Calculated properties

cadmium metastannate (space group R32, rhombohedral) was studied in MACE-MPA-0 (machine-learned potential), where its bulk modulus equals 138 GPa. Experiment gives CdSnO3 (phase not stated) a bulk modulus of 185 GPa. tantalum(V) oxide (space group I4/mmm, tetragonal) was studied in WC, where its calculated smallest direct gap equals 1.507 eV. Experiment gives Ta2O5 (Amm2) a band gap of 4.0 eV (powder, diffuse reflectance). D03 Fe<sub>3</sub>Ga (no spin) was studied in revPBE, where its density of states within about 0.4 eV of the Fermi level equals 2.140 states/eV per atom and its energy relative to the ferromagnetic start equals 424.6 meV per Fe atom. FeCoP (space group Amm2, orthorhombic) was studied in RPBE, where its density of states within about 0.2 eV of the Fermi level equals 0.514 states/eV per atom, its spin polarisation near the Fermi level equals -71.44 % and its largest spin moment on one atom equals 2.105 μB. Within DFT (PBEsol), Ag<sub>2</sub>CdGeSe<sub>4</sub> (space group P1, triclinic) is found to have a volume of 25.7 Å³/atom. TaNb<sub>3</sub>N<sub>4</sub> (space group C2/m, monoclinic) was studied in PET-OMat-S (machine-learned potential), where its lowest optical phonon at the zone centre (negative if imaginary) equals -98.04 cm⁻¹. IrPdSi<sub>2</sub> (space group Pmm2, orthorhombic) was studied in DFT (PBE), where its formation energy equals -0.51 eV/atom. Hf<sub>8</sub>O<sub>13</sub> (space group R-3, rhombohedral) (-1.6% biaxial strain in the (10-10) plane) was studied in DFT (PBE) (remark: doubtful), where its mean electron effective mass equals 0.58 m_e. Within EAM (force field), Fe<sub>2</sub>CoAl (space group P4/mmm, tetragonal) (remark: doubtful: it relaxed to a cell whose proportions differ from the given one's by over 8%; without LO-TO splitting) is found to have a highest zone-center phonon frequency of 297 cm-1. Within DFT-LDA, MgSnO2 (space group P4mm) is found to have a calculated band gap of 1.50 eV. Within DFT-LDA, Hf<sub>2</sub>SSe<sub>2</sub>Te (space group P3m1, trigonal) (+1.2% biaxial strain in the (0001) plane) is found to have a density of states within about 0.2 eV of the Fermi level of 0.174 states/eV per atom. Nb<sub>2</sub>MnCo<sub>3</sub> (space group P6<sub>3</sub>/mmc, hexagonal) was studied in DFT (r2SCAN), where its formation energy equals -0.08 eV/atom. A sheet of CeLaTe6 (-0.5% biaxial strain in its plane) was studied in DFT (r2SCAN) (remark: doubtful), where its work function equals 4.94 eV. Within DFT (PBE), rock-salt magnesium selenide (space group Fm-3m, cubic) is found to have a calculated smallest direct gap of 2.427 eV. Measurements on MgSe (zinc blende, F-43m) find a band gap of 4.05 eV (300 K). Within DFT (PBEsol), TiSiC<sub>2</sub> (space group P-4m2, tetragonal) is found to have a density of 3.568 g/cm³, a mean distance to the nearest neighbour of 1.937 Å, a lattice constant a of 3.178 Å, a lattice constant c of 4.607 Å and a mean distance from the Ti site to its 4 nearest neighbours of 2.018 Å. zinc(II) oxide (space group P6<sub>3</sub>mc, hexagonal) was studied in PET-OMAD-S (machine-learned potential), where its volume equals 11.8 Å³/atom.